Computed values

BiSbSe2Te [R3m] was studied in PBE+D3(BJ), where its enthalpy of formation equals -0.3 eV atom⁻¹.

A 2D slab of BiSbSeTe2 [C2/m, #12] (1-layer) was studied in PBEsol (remark: doubtful: it includes the strain energy of another functional's geometry), where its enthalpy of formation equals -0.2 eV atom⁻¹.

ZrMoN2 [P-6m2] was studied in PBE, where its enthalpy of formation equals -0.9 eV atom⁻¹.

In experiments on Pt2Si (I4/mmm), the formation enthalpy is -190 kJ/mol (298.15 K, calorimetry). Within LDA, Pt2Si [P-62m] (remark: doubtful: it includes the strain energy of another functional's geometry) is found to have an enthalpy of formation of -0.6 eV atom⁻¹.

Ge2BiSbTe2Se3 [Cm, #8] was studied in PBE, where its enthalpy of formation equals -0.2 eV atom⁻¹.

Within BLYP, TaTiCN [R3m, #160] (remark: doubtful: it includes the strain energy of another functional's geometry) is found to have an enthalpy of formation of -1.2 eV atom⁻¹.

Hf4CN3 [Pm-3m, #221] was studied in WC, where its enthalpy of formation equals -1.9 eV atom⁻¹.

Within PBE+D3(BJ), ZrSe3 [P21/m] is found to have an enthalpy of formation of -1.1 eV atom⁻¹.

A 2D slab of α-titanium tribromide (1-layer) was studied in PBE+D3(BJ), where its enthalpy of formation equals -1.4 eV atom⁻¹.

In the lab, HgTe (F-43m) shows a formation enthalpy of -7.6 kcal/mol (298 K). HgTe [F-43m] was studied in PBEsol (remark: doubtful), where its enthalpy of formation equals -0.2 eV atom⁻¹.

Mo2Nb [P-3m1, #164] was studied in AM05, where its enthalpy of formation equals 0.3 eV atom⁻¹.

Cs2NaAlH6 [Fm-3m] was studied in PET-OMat-S (machine-learned potential), where its enthalpy of formation equals -0.2 eV atom⁻¹.